Computed values

* Be$_{3}$N$_{2}$ (space group #206): DFT-HSE06 calculated band gap E$_{g}$ 4.57 eV; vs measured: Be3N2 (Ia-3): band gap = 3.8 eV (film, ellipsometry)
* tetragonal Ru$_{2}$Si$_{3}$: derived from DFT (r²SCAN) r²SCAN bandgap before the G₀W₀ correction 0.47 eV
* Sr$_{3}$AsP$_{2}$ (space group #189): r²SCAN+rVV10 formation enthalpy -1.26 eV per atom
* FeW$_{3}$ (space group #123): DFT-r2SCAN average volume per atom 15.1 A^3/atom
* GaSr$_{2}$SbS$_{5}$ (space group #62): r²SCAN+rVV10 magnetization M 0.00 μB per atom
* TiV2O7 (space group Pa-3): r²SCAN+U magnetization M 0.00 μB per atom
* InCo$_{2}$Pr (space group #51): DFT-PBEsol K$_{0}$ 90 GPa
* SiN2 (space group Pa-3): r²SCAN+rVV10 modulus of elasticity in shear 372 GPa, E-modulus 827 GPa
* A15 Nb3Ga (space group Pm-3n), (221) surface: DFT-PBEsol γ$_{surf}$ 2.24 J m⁻²
* CsK2Sb (space group Fm-3m), (100) surface: r²SCAN+rVV10 γ$_{surf}$ 0.41 J m⁻²
* BiYCaSe$_{4}$ (space group #10): AFQMC on cohesion (against r²SCAN+rVV10) AFQMC correction to E$_{coh}$ -0.14 eV per atom
* Sc$_{5}$Te$_{4}$ (space group #87), (310) face: DFT-r2SCAN vacuum work function 3.16 eV
* W$_{3}$CaO$_{9}$ (space group #63): DFT-r2SCAN ρ 6.75 g/cm³, ΔE vs. competing phases 125 meV/atom, energy of cohesion 6.36 eV per atom, total density of states (TDOS) at E$_{F}$ 0.34 per eV per atom
* Cr3GeN (space group P-421m), double counting: fixed, kelvin: 600: PBEsol+DMFT at 600 K with a fixed double counting relative DMFT spectral weight of the magnetic ions at the poorer gap edge (taken as 0 for no gap or a gap set by a wide band) 0.00 %
* CaMn2SnO6 (space group R3): r²SCAN+U modulus of elasticity in shear 65 GPa, E-modulus 170 GPa
* As$_{2}$TeSe$_{2}$ (space group #31): DFT-r2SCAN formation enthalpy -0.09 eV per atom